DFT results

When 1T-HfSe2 (P-3m1) (+1.6% biaxial strain in the (0001) plane, other dimensions held) is calculated with optB88-vdW, the calculated smallest direct gap is 1.392 eV. Experiment gives unstrained HfSe2 (1T, P-3m1) a smallest direct gap of 2.02 eV (reflectivity).
We ran DFT (PBE) on zinc-blende GaP (F4̄3m, #216) (remark: without LO-TO splitting) and found that its highest zone-center phonon is 344 cm⁻¹. Experimentally, GaP (F-43m) has a highest zone-centre phonon of 367 cm⁻¹ (zinc blende, Raman spectroscopy).
When AlB2 (P6/mmm) (-3% biaxial strain in the (0001) plane) is calculated with MACE-MPA-0 (machine-learned potential), the volume is 8.1 Å³ per atom.
We ran HSE06@PBE on orthorhombic MgSiN2 (Pna21) and found that its calculated band gap is 5.70 eV. When it is measured, the band gap is 5.6 eV (X-ray emission and absorption).
We ran HSE06@PBE on B₅N₂P₃ (Imm2, #44) ((010) biaxial strain, ε∥ = +3%, ε⊥ = 0) and found that its calculated band gap is 1.61 eV.
When Li₂Ag₃FeF₈ (R3̄m, #166) is calculated with PBE+U, the lattice constant a is 6.030 Å and the lattice constant c is 18.37 Å.
We ran PBE0@PBE on Sr₂SnGeF₈ (P4mm, #99) and found that its calculated band gap is 5.49 eV.
When half-Heusler MgAuSn is calculated with DFT (PBE), the formation energy is -0.45 eV per atom.
When rutile TiO2 (P42/mnm) (-0.75% biaxial strain in the (001) plane) is calculated with Buckingham (force field), the energy relative to the unstrained cell is 1.640 meV/atom and the mean in-plane stress, positive in tension is -3.498 GPa.
We ran DFT (PBEsol) on ScNbS₄ (I4̄, #82) and found that its volume is 26.6 Å³ per atom.
We ran SevenNet-l3i5 (machine-learned potential) on ZrCrN₂ (P6̄, #174) and found that its bulk modulus is 230 GPa.
We ran GLLB-SC on Sc4InN5 (Immm) (+2.4% uniaxial strain along [001], other dimensions held) and found that its electron effective mass is 0.41 electron masses.
We ran optB88-vdW on SiGe (P6₃/mmc, #194) and found that its formation energy is 0.43 eV per atom.
We ran PET-OMat-S (machine-learned potential) on Ge₃Si₅ (Cm, #8) (-1.5% (100) biaxial strain) and found that its energy relative to the unstrained cell is 5.306 meV/atom and its mean in-plane stress, positive in tension is -2.538 GPa.
We ran r2SCAN meta-GGA on Sc3YN (Pm-3m) and found that its volume is 20.1 Å³ per atom.
We ran MS2 on In₃GaTe₄ (I422, #97) (+3% (110) biaxial strain) and found that its calculated band gap is 0.21 eV.